First-principles data

Task: estimate the MACE-MPA-0 (machine-learned potential) result for CuInSSe [Pmm2] (-1.5% uniaxial strain along [100]).
Answer: average volume per atom 23.5 Å³/atom

Task: estimate the DFT (r2SCAN) result for Pt6MoNb [#187] (on the lattice of NbMoCo6).
Answer: density of states N(E) averaged over approximately EF ± 0.2 eV 0.648 states/eV per atom

Q: What does DFT-PBE give for Ni10DySi2 [#129]?
A: The lattice parameter a is 8.158 Å and the lattice parameter c is 4.664 Å.
When Ni10DySi2 (P4/nmm) is measured, a = 8.183, c = 4.66 Å (diffraction).

Task: estimate the RPBE result for Al3As2Sb [#156].
Answer: CBM effective mass 0.11 m_e

Q: What does DFT (LDA) give for Bi3Sb [#6]?
A: The average volume per atom is 33.2 Å³/atom.

Task: estimate the mBJ result for ordered CdS0.25Se0.25Te0.5 [#156].
Answer: directional harmonic mean hole mass ⟨1/mh*⟩⁻¹ 0.417 m_e

Q: What does rVV10 give for Ga2ScN3 [#44]?
A: The theoretical energy gap is 2.38 eV.

Q: What does DFT-PBEsol give for CaPb3 [Pm-3m]?
A: The average volume per atom is 28.8 Å³/atom.
In experiments on it, the volume is 29.25 Å³/atom (diffraction).

Task: estimate the r2SCAN+rVV10 result for PtHfS4 [#10].
Answer: directional harmonic mean hole mass ⟨1/mh*⟩⁻¹ 0.659 m_e

Q: What does optB88-vdW give for ordered ScTe0.5Se0.5 [#166] (remark: doubtful)?
A: The Fermi velocity averaged over the Fermi surface is 3.143 10⁵ m/s.

Task: estimate the DFT-PBEsol result for CoAl (cobalt monoaluminide) [#164].
Answer: magnetic moment per atom 0.72 μB/atom

Q: What does DFT-PBEsol give for Cu2SeSO8 [Amm2]?
A: The lattice parameter a is 6.480 Å, the lattice parameter b is 5.386 Å, the lattice parameter c is 7.872 Å, the density ρ is 4.426 g/cc and the nearest-neighbor distance averaged over all atoms is 1.637 Å.

Task: estimate the rigid-ion Morse (force field) result for ordered Ba0.5Sr0.5TiO3 [#8] (+3% biaxial strain in the (001) plane) (remark: doubtful).
Answer: strain-induced change in total energy 14.97 meV/atom and average in-plane stress (tensile positive) 6.109 GPa

Task: estimate the DFT-PBE result for Al3BP4 [#8].
Answer: CBM effective mass 0.32 m_e

Q: What does DFT-PBE give for Ga2Pd [#140]?
A: The lowest zone-centre optic mode frequency (negative when imaginary) is 62.42 cm-1.

Q: What does PBEsol+D3(BJ)-ATM give for SiCO4 [Cmmm] (at 5 GPa)?
A: The average volume per atom is 7.0 Å³/atom.

Q: What does DFT-PBEsol give for SnMoSi [#153] (-2% biaxial strain in the (0001) plane)?
A: The average volume per atom is 15.8 Å³/atom.

Q: What does DFT-PBEsol give for LaYN2 [C2/m] (+1.5% shear strain between [010] and [001])?
A: The strain-induced change in total energy is 1.053 meV/atom and the tangential stress is 1.379 GPa.

Task: estimate the DFT-PBE result for AuCoVY [#38] (at 5 GPa).
Answer: distance from V to its farthest first-shell neighbor 2.270 Å and relative volume variation -5.687 %

Task: estimate the TPSS result for NbNF [#31] (remark: doubtful: it includes the strain energy of another functional's geometry).
Answer: heat of formation -1.60 eV atom⁻¹

Task: estimate the PET-OMat-S (machine-learned potential) result for CdCu3O4 [P3m1].
Answer: average volume per atom 12.8 Å³/atom

Q: What does DFT-PBEsol give for MoTiN2 [#187]?
A: The density of states N(E) averaged over approximately EF ± 0.2 eV is 0.344 states/eV per atom and the Fermi velocity averaged over the Fermi surface is 2.077 10⁵ m/s.

Q: What does DFT (LDA) give for AlGaN2 [P-6m2]?
A: The theoretical energy gap is 1.59 eV.

Task: estimate the MACE-MPA-0+D3(BJ) (machine-learned potential) result for Hf2CaSr2O7 [#107].
Answer: heat of formation -3.49 eV atom⁻¹